First-principles data

| Formula | Space group | Case | Method | Result | expt. |
|---|---|---|---|---|---|
| paraguanajuatite (Bi2Se3) | - | - | r²SCAN+D3(BJ) | lattice constant a 4.144 Å; lattice constant c 29.26 Å; density 7.498 g/cm³; mean distance to the nearest neighbour 2.896 Å; mean spacing of the layers 9.754 Å | a = 4.139, c = 28.634 Å (tetradymite, single crystal, hexagonal setting, single-crystal XRD), density = 7.51 g/cm³ (298 K) |
| monoclinic Ni3PdSi4 | Pm, #6 | In atom occupying a Si lattice site (site 4 of 4), 25% In substitution | DFT-PBEsol | lattice constant a 5.565 Å; lattice constant b 3.296 Å; lattice constant c 5.932 Å; mean distance from the doped site to its 8 nearest neighbours 2.647 Å; change in volume per atom 8.574 % | - |
| monoclinic IrTe2 | C2/m, #12 | - | DFT (r2SCAN) | lattice constant a 20.06 Å; lattice constant b 4.029 Å; lattice constant c 5.401 Å; density 10.21 g/cm³; mean distance to the nearest neighbour 2.641 Å; β of the conventional cell 90.39 ° | a = 19.945, b = 3.996, c = 5.313 Å (powder XRD, on the paper's own axes); IrTe2 (P-3m1): density = 10.3 g/cm³ (X-ray density) |
| WMoN2 | P3m1 | - | DFT-PBE | lattice constant a 2.858 Å; lattice constant c 11.51 Å | - |
| monoclinic CdBiO2Cl | P21/m, #11 | - | PBE+D3(BJ) | lattice constant a 6.094 Å; lattice constant b 4.190 Å; lattice constant c 7.595 Å; density 6.775 g/cm³; mean distance to the nearest neighbour 2.256 Å; β of the conventional cell 100.6 ° | a = 7.588, b = 4.14, c = 6.059 Å (293 K, powder X-ray diffraction, on the paper's own axes) |
| trigonal WMoSe4 | P-3m1, #164 | P atom occupying a Se lattice site (site 1 of 4), 1 out of 24 | PBE+D3(BJ) | lattice constant a 3.280 Å; lattice constant c 25.29 Å; mean distance from the doped site to its 3 nearest neighbours 2.413 Å; change in volume per atom -0.835 % | - |
| Si3Ge5 | P-43m | - | DFT-PBE | lattice constant a 5.649 Å; density 4.122 g/cm³; mean distance to the nearest neighbour 2.441 Å; mean distance from Si to its 4 nearest neighbours 2.436 Å | - |
| trigonal HgCd2STe2 | P3m1, #156 | Bi atom occupying a Te lattice site (next to 1 Cd and 3 Hg), 1 out of 8 | DFT (r2SCAN) | lattice constant a 4.461 Å; lattice constant c 11.14 Å; mean distance from the doped site to its 4 nearest neighbours 2.835 Å; change in volume per atom 0.250 % | - |
| rhombohedral Ni3TeO6 | R3, #146 | Al atom occupying a Ni lattice site (site 3 of 3), 1 out of 12 | DFT-PBEsol | lattice constant a 5.073 Å; lattice constant c 13.73 Å; mean distance from the doped site to its 6 nearest neighbours 1.949 Å; change in volume per atom 0.091 % | - |
| monoclinic AuAg3In2 | Pm, #6 | - | DFT (r2SCAN) | lattice constant a 5.206 Å; lattice constant b 4.852 Å; lattice constant c 5.224 Å; density 10.96 g/cm³; mean distance to the nearest neighbour 2.923 Å; mean distance from Au to its 12 nearest neighbours 2.988 Å | - |
| TiCl3 | - | Pb atom occupying a Ti lattice site in a sheet, 1 out of 8 | DFT-PBE | lattice constant a 6.318 Å; height between the outermost atoms 2.933 Å; mean distance from the doped site to its 6 nearest neighbours 2.839 Å; change in area per atom 6.071 % | - |
| hexagonal La2CuSi3 | P-6m2, #187 | Ba atom occupying a La lattice site, 1 out of 8 | DFT-PBEsol | lattice constant a 4.108 Å; lattice constant c 8.679 Å; mean distance from the doped site to its 12 nearest neighbours 3.267 Å; change in volume per atom 2.076 % | - |